ThRu₂Si₂(105) surface [I4/mmm] by r²SCAN → surface energy γ 1.88 J/m²
γ-magnesium silver antimonide by r²SCAN → V/N 24.6 Å3/atom; vs expt.: MgAgSb (I-4c2): volume = 22.27 Å³/atom (diffraction)
cubic pyrochlore scandium pyrogermanate by r²SCAN → crystal density 5.19 g/cm^3, E_hull (compound itself excluded from the hull) -10 meV/atom, cohesion energy 5.99 eV/atom
rutile magnesium fluoride by diffusion Monte Carlo on cohesion (with LDA's fixed nodes) → E_coh (DMC) 4.95 eV/atom; vs expt.: cohesive energy = 336.82 kcal/mol (single crystal, atomization enthalpy at 298.15 K)
MgBe₂P₂ [P-3m1] by r²SCAN → formation energy per atom -0.58 eV/atom
silicon nitride imide [Cmc2₁] by HSE06 → calculated minimum direct energy gap 6.88 eV
Mg₃FeO₄ [C2/m], start: HSE06 by DFT (HSE06) → HSE06 band gap before the G0W0 quasiparticle correction 2.97 eV
Cs₂VF₅ [P4/mmm] by r2SCAN+U → net spin moment 0.00 μB per atom
Ba4OF6 [P-42m] by r²SCAN → formation energy per atom -3.84 eV/atom
chalcopyrite BeGeAs₂ by r2SCAN+rVV10 → net spin moment 0.00 μB per atom
Os5AlSi4 [P4/mmm], temperature: 300 by self-consistent phonons (a learned potential corrected by r2SCAN, on DFT's structure as the potential relaxed it when warm) → lowest static phonon frequency in the supercell at room temperature (SCPH, r2SCAN-corrected potential) 23 1/cm, lowest cell-doubling ω_static (SCPH, 300 K, r2SCAN-corrected MLP) 23 1/cm, static frequency of the lowest Γ-point optical phonon at room temperature from SCPH with an r2SCAN-corrected potential 40 1/cm, SCPH anharmonicity parameter σ at room temperature with quantum nuclear motion, using an interatomic potential corrected to the r2SCAN level 0.21, SCPH atomic volume at room temperature using an r2SCAN-corrected potential 12.89 Å3/atom, vibrational free energy F_vib at room temperature (SCPH, r²SCAN-corrected ML potential) 4.5 meV/atom
Gd₂SCl₄ [C2/c] by r2SCAN+rVV10 → shear modulus 25 GPa, modulus of elasticity in tension 66 GPa